Benchmark for ErNi4As2 (P42/mnm)

### Lattice constant c
| source | value | notes |
|---|---|---|
| GGA-PBE | 3.775 Å | calculated |
| experiment | 3.757 Å | diffraction |

### Volume
| source | value | notes |
|---|---|---|
| GGA-PBE | 13.98 Å³/atom | calculated |
| r²SCAN | 13.68 Å³/atom | calculated |
| experiment | 13.98 Å³/atom | diffraction |

### Lattice constant a
| source | value | notes |
|---|---|---|
| GGA-PBE | 7.201 Å | calculated |
| experiment | 7.216 Å | diffraction |